Within MACE-MPA-0 (machine-learned potential), monoclinic Ni2CaB2 in C2/c is found to have a shear modulus (Hill average) of 53.17 GPa, a Young's modulus (Hill average) of 138.6 GPa, a Poisson's ratio (Hill average) of 0.303, a longitudinal speed of sound in a polycrystal of 6.224 km/s, a transverse speed of sound in a polycrystal of 3.309 km/s and an elastic Debye temperature of 477.6 K.
Within PET-OMAD-S (machine-learned potential), tetragonal Cd2BeS3 in I-4m2 is found to have a bulk modulus of 69 GPa.
BaCaAs2 in P-6m2 was studied in SevenNet-0 (machine-learned potential) (remark: without LO-TO splitting), where its top optical phonon equals 185 cm-1.
Within PET-OMat-S (machine-learned potential), tetragonal Sn2AuCu2Ag in I4mm (+3.6% shear strain between [110] and [001]) (remark: doubtful: the result may have an error that comes from the set-up or the analysis) is found to have a lowest optical phonon at the zone centre (negative if imaginary) of 46.76 cm⁻¹.
monoclinic In2Au2SeS3 in Cm was studied in HSE, where its mean distance from the In site to its 4 nearest neighbours equals 2.561 Å.
Within PET-OMat-S (machine-learned potential), tetragonal PbAl3Hf8 in P422 is found to have a transverse speed of sound in a polycrystal of 2.308 km/s and an elastic Debye temperature of 276.3 K.
Within HSE06+D3, trigonal As2Se3 in P-3m1 (+0.8% biaxial strain in the (0001) plane) is found to have a volume of 23.4 Å³/atom. Experiment gives unstrained As2Se3 (P21/c) a volume of 25.62 Å³/atom (diffraction).
Within optPBE-vdW, orthorhombic SrRa3O4 in Cmmm is found to have an energy of formation of -2.64 eV/atom.